Computed values

crystal	space group	system	experimental value	theory	theoretical lowest direct band-gap energy E_dir [eV]
ZrTi2SnS8 (zirconium titanium tin sulfide)	P3m1, #156	-	-	HSE06	1.420
C4H4BI3N2	P-1, #2	-	-	r2SCAN+rVV10	1.786
RbHg2GaTe4 (rubidium mercury gallium telluride)	I222, #23	fixed RbHg2InTe4 cell	-	r2SCAN	1.478
Ga2TeSe	P63mc	-	GaTe0.5Se0.5 (alloy, monoclinic, C2/m): band gap 1.8 eV (nanostructure, photoluminescence)	HSE06@PBE	1.070